DFT results

L10 PtFe [P4/mmm, tetragonal], biaxial ε<sub>∥</sub> = +1.6%, (001) plane
functional: PET-OMat-S (machine-learned potential)
remark: not the ground state
volume: 13.1 Å³/atom
measured: unstrained PtFe (P4/mmm): volume = 13.70 Å³/atom (diffraction)

orthorhombic SrMoO<sub>3</sub>, biaxial ε<sub>∥</sub> = +0.8%, (001) plane
functional: HSE06 hybrid DFT
volume: 12.4 Å³/atom